We ran LDA on Cu5Sc (#216) and found that its cell volume per atom is 12.6 Å^3/atom.
We ran PET-OMat-S (machine-learned potential) on cubic HgTe (#216) (at 1 GPa) and found that its cell volume per atom is 36.0 Å^3/atom. As measured, HgTe (F-43m) at ambient pressure has a volume of 33.85 Å³/atom (diffraction).
We ran BEEF-vdW on CrFeV4 (#123) and found that its cell volume per atom is 12.5 Å^3/atom.
When NbRuSi (#187) (+3% biaxial strain in the (10-10) plane) is calculated with HSE06, the cell volume per atom is 15.1 Å^3/atom.
We ran HSE12s on Ti3NbMoAl3 (P4mm) and found that its cell volume per atom is 16.1 Å^3/atom.
We ran MACE-MPA-0 (machine-learned potential) on O8PbSr6 (#225) and found that its cell volume per atom is 18.2 Å^3/atom.
When Al7P5Sb2 (#160) is calculated with PBEsol, the cell volume per atom is 22.7 Å^3/atom.
When WAs2 (P-6m2) is calculated with r2SCAN, the cell volume per atom is 19.2 Å^3/atom.
When C2Hf4PSb (#187) is calculated with r2SCAN+rVV10, the cell volume per atom is 16.1 Å^3/atom.
When Ga4Al3PAs6 (R3m) (-1.5% uniaxial strain along [0001]) is calculated with HSE06, the cell volume per atom is 22.4 Å^3/atom.
We ran SevenNet-l3i5+D3(BJ) (machine-learned potential) on AgCsO2 (#47) and found that its cell volume per atom is 19.9 Å^3/atom.
We ran PBEsol on TaNi6Sn (P4/mmm) and found that its cell volume per atom is 12.2 Å^3/atom.
When Al4CoCuNi2 (#47) is calculated with SOGGA, the cell volume per atom is 11.8 Å^3/atom.
When AgCdTi4 (#123) is calculated with r2SCAN, the cell volume per atom is 17.6 Å^3/atom.
When F6HgLiNa (#149) is calculated with PBEsol, the cell volume per atom is 12.9 Å^3/atom.
We ran PET-OMat-S (machine-learned potential) on Ag2ZnSnTe4 (I-4) (+0.75% biaxial strain in the (001) plane) and found that its cell volume per atom is 33.3 Å^3/atom.
When Cr2In3NiO6 (#12) is calculated with PBEsol (remark: not the ground state), the cell volume per atom is 12.3 Å^3/atom.
We ran PET-OMat-S (machine-learned potential) on PbBi2TiO6 (R3) and found that its cell volume per atom is 15.6 Å^3/atom.
We ran r2SCAN on Hf2In3NbTi6 (#65) and found that its cell volume per atom is 19.1 Å^3/atom.
We ran MS2 on YPt2Pd (P4/mmm) and found that its cell volume per atom is 16.8 Å^3/atom.
We ran PET-MAD-S 1.6+D3(BJ) (machine-learned potential) on AlBrClI (#11) and found that its cell volume per atom is 35.1 Å^3/atom.
We ran LDA on GaNb (#63) and found that its cell volume per atom is 15.9 Å^3/atom.
We ran BEEF-vdW on CNbTaTe2 (#12) and found that its cell volume per atom is 20.9 Å^3/atom.
We ran HSE06 on In3AlAsSb3 (R3m) and found that its cell volume per atom is 31.9 Å^3/atom.